- Ba2 Bi2 Pb1 in Cmc2₁: PET-OMat-S (machine-learned potential) lowest optical phonon at the zone centre (negative if imaginary) 26.43 cm⁻¹
- C3 Hf1 Si1 Ti3 in R3m: MACE-MPA-0 (machine-learned potential) (remark: without LO-TO splitting) highest zone-center phonon frequency 667 cm⁻¹
- 3R-molybdenum disulfide in R3m: HSE06+D3 lattice constant a 3.136 Å, lattice constant c 18.64 Å, density 5.024 g/cm³, mean distance to the nearest neighbour 2.381 Å, shortest distance from Mo to its first shell of neighbours 2.381 Å, longest distance from Mo to its first shell of neighbours 2.381 Å [lab value: a = 3.17, c = 18.38 Å (3-layer polytype), density = 5.0098 g/cm³ (3R, single crystal)]
- Si3 Ti2 Zr1 in I4/mmm: SevenNet-l3i5 (machine-learned potential) lowest optical phonon at the zone centre (negative if imaginary) 62.16 cm⁻¹